zircon-type USiO4: theory against experiment

Volume: calculated: r2SCAN+U 12.79 Å³/atom; r2SCAN meta-GGA 12.74 Å³/atom; SevenNet-l3i5 (machine-learned potential) 12.93 Å³/atom; DFT (PBEsol) 12.55 Å³/atom | lab: 12.77 Å³/atom (diffraction)
Lattice constant c: calculated: DFT (PBEsol) 6.236 Å | lab: 6.263 Å (coffinite (zircon type), 298 K, X-ray diffraction); 6.236 Å (coffinite)
Density: calculated: DFT (PBEsol) 7.278 g/cm³; r2SCAN meta-GGA 7.17 g/cm³; r2SCAN+U 7.14 g/cm³ | lab: 7.155 g/cm³ (coffinite (zircon type), 298 K, X-ray diffraction); 7.16 g/cm³ (coffinite); 7.185 g/cm³ (coffinite, X-ray)
Formation energy: calculated: r2SCAN meta-GGA -3.35 eV/atom; r2SCAN+U -3.413 eV/atom; SevenNet-l3i5 (machine-learned potential) -2.982 eV/atom; DFT (PBEsol) -2.98 eV/atom | lab: -1970 kJ/mol, or -3.403 eV/atom (formation enthalpy, powder, 298 K, oxide melt solution calorimetry)
Lattice constant a: calculated: DFT (PBEsol) 6.95 Å | lab: 6.995 Å (coffinite); 6.938 Å (coffinite (zircon type), natural mineral sample); 6.979 Å (coffinite, synthetic)